Simulation summary

HSE06@PBE predicts that a (100) slab of tetragonal HfO$_2$ (5.3 Å thin film) has a computed E$_g$ of 4.3 eV. When HfO2 (phase not stated) is measured, the band gap is 5.6 eV (approximate, gate dielectric).
r2SCAN0 gives Hg3STe2 (P3m1) a computed E$_g$ of 0.7 eV.
r2SCAN+D3(BJ) predicts that a (100) slab of orthorhombic GaAl$_2$NAs$_2$ (Imm2, #44) (7.6 Å thin film) has a computed E$_g$ of 1.7 eV.
r2SCAN predicts that a (100) slab of tetragonal ThMn$_2$Ge$_2$ (I4/mmm, #139) (8.0 Å thin film) has a computed E$_g$ of 0.0 eV.
PBE0@PBE predicts that a (0001) slab of alpha-quartz GeO$_2$ (P3$_2$21, #154) (5.7 Å thin film) has a computed E$_g$ of 4.6 eV. Measurements on bulk GeO2 (hexagonal, quartz type, P3121) find a band gap of 6.6 eV.
PBEsol predicts that monoclinic Ga$_2$In$_2$AsSb$_3$ (Cm, #8) has a computed E$_g$ of 0.0 eV.
PBE gives a (100) slab of orthorhombic WP (14.2 Å thin film) a computed E$_g$ of 0.0 eV. Measurements on bulk WP (Pnma) find a band gap of 0 eV (a metal, no gap).
MS2 gives the (10-10) surface of hcp Al (P63/mmc) (9.9 Å film) a computed E$_g$ of 0.0 eV. Experiment gives bulk Al (Fm-3m) a band gap of 0 eV (a metal, no gap).
HSE06@PBE predicts that trigonal Rb$_2$SnF$_6$ (P$\bar{3}$m1, #164) has a computed E$_g$ of 7.6 eV.
optB88-vdW gives ScInN2 (I41/amd) a computed E$_g$ of 1.6 eV.
PBE predicts that the (010) surface of Ta3CN2 (Ama2) (13.6 Å film) has a computed E$_g$ of 0.0 eV.
r2SCAN gives the (110) surface of Pb2Sn4Se3Te3 (P2/m) (3.8 Å film) a computed E$_g$ of 0.5 eV.
PBEsol predicts that a (11$\bar{2}$0) slab of rhombohedral RbAsF$_6$ (R$\bar{3}$, #148) (11.4 Å thin film) has a computed E$_g$ of 5.2 eV.
HSE06 predicts that Cs2TiPCl (P-6m2, No. 187) has a computed E$_g$ of 0.0 eV.
revPBE+D3(BJ) gives a (10$\bar{1}$1) slab of trigonal CaZn$_2$As$_2$ (P$\bar{3}$m1, #164) (9.7 Å thin film) a computed E$_g$ of 0.9 eV.
HSE06@PBE predicts that beta-PtI$_2$ has a computed E$_g$ of 1.8 eV.
HSE06@PBE gives a (11$\bar{2}$0) slab of trigonal MgCdSSe (P3m1, #156) (8.3 Å thin film) a computed E$_g$ of 3.2 eV.
PBE predicts that wurtzite ZnSe (P6$_3$mc, #186) has a computed E$_g$ of 1.2 eV. Experiment gives it a band gap of 2.8 eV (wurtzite, 300 K, direct).
HSE06 predicts that monoclinic Pb$_5$CdTe$_6$ (C2/m, #12) has a computed E$_g$ of 0.8 eV.
HSE06@PBE predicts that beta-Ga2O3 (C2/m) has a computed E$_g$ of 4.3 eV. Experimentally, it has a band gap of 4.6 eV (β).
LDA predicts that a (010) slab of monoclinic In$_2$Ga$_2$AlAs$_5$ (Cm, #8) (4.1 Å thin film) has a computed E$_g$ of 1.5 eV.
HSE06@PBE gives a (110) slab of B2 RbCl (16.5 Å thin film) a computed E$_g$ of 5.6 eV. As measured, bulk RbCl (NaCl type, Fm-3m) has a band gap of 8.2 eV.
r2SCAN gives a (100) slab of tetragonal BaSrTiO$_4$ (I4mm, #107) (9.8 Å thin film) a computed E$_g$ of 2.1 eV.
HSE06@PBE predicts that a 2D sheet of rhombohedral BiSbS$_3$ (R3m, #160) (1-layer slab) has a computed E$_g$ of 1.4 eV.
r2SCAN predicts that a (100) slab of orthorhombic Si$_5$CGe$_4$ (Imm2, #44) (5.6 Å thin film) has a computed E$_g$ of 0.0 eV.
PW91 predicts that a (001) slab of rock salt InN (7.0 Å thin film) has a computed E$_g$ of 0.0 eV. Experiment gives bulk InN (wurtzite, P63mc) a band gap of 0.7 eV (298 K, approximate).
PBE gives a (11$\bar{2}$0) slab of hexagonal CoFe (P$\bar{6}$m2, #187) (7.5 Å thin film) a computed E$_g$ of 0.0 eV. Measurements on bulk CoFe (phase not stated) find a band gap of 0 eV (metallic, no gap).
PBEsol gives monoclinic Ti$_2$GeO$_6$ (C2, #5) a computed E$_g$ of 3.8 eV.
PBEsol gives a (0001) slab of hcp Cu (12.5 Å thin film) a computed E$_g$ of 0.0 eV. Experiment gives bulk Cu (Fm-3m) a band gap of 0 eV (a metal, no gap).
HSE06@PBE predicts that a (001) slab of monoclinic HfSnO$_4$ (P2$_1$/m, #11) (13.6 Å thin film) has a computed E$_g$ of 3.9 eV.
LDA gives 2H-WSSe a computed E$_g$ of 0.7 eV. Measurements on WSSe (P3m1) find an optical gap of 1.89 eV (film, 1 layer, 4 K, reflectance contrast and photoluminescence).
PBEsol predicts that a (010) slab of monoclinic Ba$_2$LaNbO$_6$ (C2/m, #12) (9.2 Å thin film) has a computed E$_g$ of 2.3 eV.